Simulation summary

SnPbS<sub>2</sub> (space group R-3m) | HSE | calculated E<sub>gap</sub> 0.21 eV [measured: SnPbS2 (Pnma): optical gap = 1.05 eV]
ordered Cd<sub>0.25</sub>Zn<sub>0.75</sub>O (space group R-3m) | r²SCAN | directionally averaged lattice thermal conductivity κ<sub>L</sub> at 300 K 5.157 W/(m·K) | κ<sub>ph</sub>(300 K) perpendicular to the c axis 5.300 W/(m·K) | c-axis κ<sub>lat</sub> at 300 K 4.872 W/(m·K) | Tr(κ<sub>L</sub>)/3 at 300 K with zero isotopic mass variance 5.206 W/(m·K)
LaGaCO (space group R-3m) | r²SCAN | electron band mass 0.53 m_0
SnCs<sub>2</sub>BrCl<sub>3</sub>I<sub>2</sub> (space group Fmm2), +3% (100) biaxial strain, out-of-plane dimension fixed | DD-RSH-CAM | calculated E<sub>gap</sub> 3.70 eV
PdPt<sub>6</sub>Mg (space group Fm-3m) | LDA (remark: doubtful) | near-Fermi-level density of states (DOS, window half-width ≈ 0.2 eV) 0.974 states/eV per atom
orthorhombic calcium metagermanate perovskite, [001] axis strained by +1%, remaining dimensions unchanged | GGA-PBEsol | ε<sub>s</sub> 20.4 [measured: CaGeO3 (perovskite, Pnma): static permittivity = 25 (approximate, decompressed high-pressure phase, infrared reflectivity)]
Zn<sub>2</sub>CuAg (space group Pmmn) | r²SCAN | near-Fermi-level density of states (DOS, window half-width ≈ 0.4 eV) 0.277 states/eV per atom
ordered CuIn<sub>0.5</sub>Ga<sub>0.5</sub>S<sub>2</sub> (space group I-4) | LDA | calculated E<sub>gap</sub> 0.31 eV
Sr<sub>4</sub>GeSeI<sub>2</sub> (space group P2/m) | TM (remark: doubtful: the gap is so narrow that the bands may be crossed or inverted) | calculated E<sub>gap</sub> 0.02 eV
Y2RuNi (space group P4/mmm) | r²SCAN+rVV10 | volume per atom 19.1 Å^3/atom
CuPtScMg (space group F-43m) | PET-MAD-S 1.6 (machine-learned potential) | ΔH<sub>f</sub> -0.74 eV atom⁻¹
double perovskite CdBa<sub>2</sub>TeO<sub>6</sub> | HSE | calculated E<sub>gap</sub> 2.93 eV [measured: CdBa2TeO6 (I4/m): band gap = 3.3 eV (powder, diffuse reflectance)]